Computed values

r²SCAN run on Cd2Hg4STe5 [P3m1], +1% uniaxial strain along [1-100] finished: mean transverse strain = -0.368 %
HSE run on Ag2ZnSnS4 [I-42m], +1% biaxial strain in the (110) plane, other dimensions held finished: calculated band gap = 1.4 eV
r2SCAN+SOC run on Au2AgIn2Sn [P-4m2] finished: calculated band gap = 0.0 eV
HISS run on ordered Mg₀.₂₅Cd₀.₇₅PtIn [P-43m, no. 215] finished: calculated band gap = 0.0 eV
r2SCAN0 run on TiSnPtSe6 [P312], at 6 GPa finished: calculated band gap = 1.0 eV
r²SCAN run on WNb₂Al [P4/mmm, no. 123] finished: volume = 17 Å³/atom
MACE-MPA-0+D3(BJ) (machine-learned potential) run on Sb₂SiO₅ [Cmc2₁, no. 36] finished: formation energy = -2.1 eV/atom
r2SCAN+rVV10+SOC run on In₄AlAs₂Bi₃ [Imm2, no. 44], fixed In₄AlAs₂Sb₃ cell finished: calculated band gap = 0.0 eV
GGA-PBEsol run on GaAl₂P₃ [P3m1, no. 156], +2% [0001] uniaxial strain finished: calculated band gap = 1.4 eV
r2SCAN+D3(BJ) run on ZnAlAsS [R3m, no. 160] (remark: doubtful: it includes the strain energy of another functional's geometry) finished: formation energy = -0.8 eV/atom
PET-OMAD-S (machine-learned potential) run on ordered Cs₁.₅Na₀.₅Mo₀.₅W₀.₅O₄ [P3m1, no. 156] finished: volume = 20 Å³/atom
HSE12s run on Ag₂Zn [I4/mmm, no. 139], ε_biax = +1.2% in the (100) plane (remark: without LO-TO splitting) finished: highest zone-center phonon frequency = 152 cm-1
GGA-PBEsol run on Ga4NAs3 [Amm2], on the lattice of Al4NAs3 (remark: without LO-TO splitting) finished: highest zone-center phonon frequency = 491 cm-1
SevenNet-0 (machine-learned potential) run on La2ZnIn3 [Cm] finished: shear modulus (Hill average) = 9.98 GPa, Young's modulus (Hill average) = 27.79 GPa, Poisson's ratio (Hill average) = 0.393, longitudinal speed of sound in a polycrystal = 2.850 km/s, transverse speed of sound in a polycrystal = 1.197 km/s, elastic Debye temperature = 133.8 K
r2SCAN+D3(BJ) run on 1T-PtS2 [P-3m1] (remark: without LO-TO splitting) finished: highest zone-center phonon frequency = 346 cm-1; vs measured: PtS2 (P-3m1): highest zone-centre phonon = 343 cm⁻¹ (film, Raman)
DD-PBE0 run on ordered In₀.₅Al₀.₅N [P3m1, no. 156], ε_biax = -0.5% in the (11-20) plane finished: calculated smallest direct gap = 2.111 eV; vs measured: In0.5Al0.5N (alloy, wurtzite, P63mc): optical gap = 2.56 eV (film, sputtered on sapphire, degenerate n-type 10^20-10^21 cm-3, Burstein-Moss shifted)